First-principles data

Calculations on cubic Rb2ReCl6 [Fm-3m, no. 225] with DFT-r2SCAN (remark: not the ground state) yield a magnetic moment of 0.33 Bohr magnetons per atom.
Calculations on cubic BaSrCrNbO6 [F-43m, no. 216] with DD-r²SCANH (remark: not the ground state) yield a magnetic moment of 0.30 Bohr magnetons per atom.
Calculations on VCo2 [C2/m] with DFT-PBEsol yield a magnetic moment of 0.41 Bohr magnetons per atom.
With HISS, we obtain for the (101) tetragonal Ti5Zn4Al surface [P4/mmm, no. 123] (8.3 Å thick layer) a magnetic moment of 0.78 Bohr magnetons per atom.
With DFT-HSE06, we obtain for tetragonal ErMn2Ge2 [I4/mmm, no. 139] a magnetic moment of 2.01 Bohr magnetons per atom.
Calculations on hexagonal Fe3Sn [P63/mmc, no. 194] with DFT-PBEsol yield a magnetic moment of 1.64 Bohr magnetons per atom. Experimentally, Fe3Sn (P63/mmc) has a net moment of 1.7 μB/atom (at 2 K, by SQUID magnetometry, on a single crystal).
Calculations on tetragonal FeRh2Co [I-4m2, no. 119] with BLYP yield a magnetic moment of 1.06 Bohr magnetons per atom.
Calculations on a film with its surfaces parallel to the (101) planes of MoCr8 (t_film ≈ 8 Å, surface ∥ parent {310}_cubic, outermost Cr → Fe) with DFT-r2SCAN (remark: doubtful) yield a magnetic moment of 0.63 Bohr magnetons per atom.
Calculations on the (11-20) trigonal U2SbN2 surface [P-3m1, no. 164] (3.8 Å thick layer) with DFT-r2SCAN yield a magnetic moment of 0.60 Bohr magnetons per atom.
With PBEsol+SOC, we obtain for tetragonal Nb2MnRu3 [P4/mmm, no. 123] a magnetic moment of 0.72 Bohr magnetons per atom.
Calculations on hexagonal UAu2 [P6/mmm, no. 191] with GAM (remark: not the ground state) yield a magnetic moment of 1.12 Bohr magnetons per atom.
Calculations on trigonal MnSbTe [P3m1, no. 156] with DFT (LDA) yield a magnetic moment of 0.89 Bohr magnetons per atom.
Calculations on the (110) surface of Co4ZnGa3 [P4/mmm] (4.0 Å film) with DFT-PBEsol yield a magnetic moment of 0.53 Bohr magnetons per atom.
Calculations on tetragonal Mg2TiAu3 [P4/mmm, no. 123] with DFT-HSE06 yield a magnetic moment of 0.22 Bohr magnetons per atom.
With MS-PBEl, we obtain for the (110) orthorhombic NiO2F surface [C2221, no. 20] (11.9 Å thick layer) a magnetic moment of 0.25 Bohr magnetons per atom.
Calculations on orthorhombic Hf2CrN3 [Immm, no. 71] with DFT-HSE06 yield a magnetic moment of 0.48 Bohr magnetons per atom.
With DFT-PBEsol, we obtain for CoPt2 [I41/amd] a magnetic moment of 0.83 Bohr magnetons per atom.
Calculations on the (001) monoclinic Co4Ni surface [C2/m, no. 12] (10.5 Å thick layer) with PBEsol+SOC yield a magnetic moment of 1.48 Bohr magnetons per atom.
Calculations on B2 neptunium monotelluride with DFT-HSE06 yield a magnetic moment of 2.47 Bohr magnetons per atom.
Calculations on orthorhombic MnCr2TeO8 [Cmmm, no. 65] with DFT-HSE06 (remark: not the ground state) yield a magnetic moment of 0.75 Bohr magnetons per atom.
Calculations on a film with its surfaces parallel to the (100) planes of MoIr8 (t_film ≈ 8 Å, surface ∥ parent {110}_cubic, outermost Ir → Co) with DFT-PBEsol yield a magnetic moment of 0.65 Bohr magnetons per atom.
Calculations on the (010) double perovskite In2MnNiO6 surface (8.0 Å thick layer) with DFT-PBEsol yield a magnetic moment of 0.50 Bohr magnetons per atom.
Calculations on the (110) tetragonal Zr2CrZn surface [P4/mmm, no. 123] (4.6 Å thick layer) with DFT-PBEsol yield a magnetic moment of 0.16 Bohr magnetons per atom.
With HISS, we obtain for the (110) orthorhombic K2Pd2CoS4 surface [Fmmm, no. 69] (10.5 Å thick layer) a magnetic moment of 0.22 Bohr magnetons per atom.